We ran HSE06 on BaCdSiSe4 (space group Ama2) and found that its theoretical band gap is 3.13 eV.
When trigonal BiGeTe3 (space group P-31m, trigonal) is calculated with HSE06, the theoretical band gap is 0.47 eV.
When orthorhombic ZnHfN2 (space group Pna21, orthorhombic) is calculated with G0W0 with spin-orbit coupling, the theoretical band gap is 3.71 eV.
When tetragonal ThCo2Sn2 (space group P4/nmm, tetragonal) is calculated with r²SCAN, the theoretical band gap is 0.00 eV.
We ran r²SCAN on fresnoite-type Rb2V3O8 and found that its theoretical band gap is 1.25 eV.
We ran HSE06+D3 on trigonal BiSiSe3 (space group P-31m, trigonal) and found that its theoretical band gap is 0.92 eV.
We ran r²SCAN on tetragonal KAu2Bi2 (space group I4/mmm, tetragonal) (non-spin-polarized) and found that its theoretical band gap is 0.00 eV.
We ran r²SCAN on CsIO3 (space group R3m) and found that its theoretical band gap is 3.51 eV. Experiment gives it a band gap of 4.2 eV (powder).